Computed values

| Crystal | Space group | Method | Volume [Å³/atom] | experiment |
|---|---|---|---|---|
| ScZrRuIr | F-43m | r²SCAN | 17.0 | - |
| CsS | Immm | r²SCAN | 43.1 | volume = 43.97 Å³/atom (diffraction) |
| ordered MgLaAgSi₁.₅Ge₀.₅ | C2 | HISS+SOC | 20.6 | - |
| Ba4Zn3AgGe4 | I-42m | BEEF-vdW | 28.0 | - |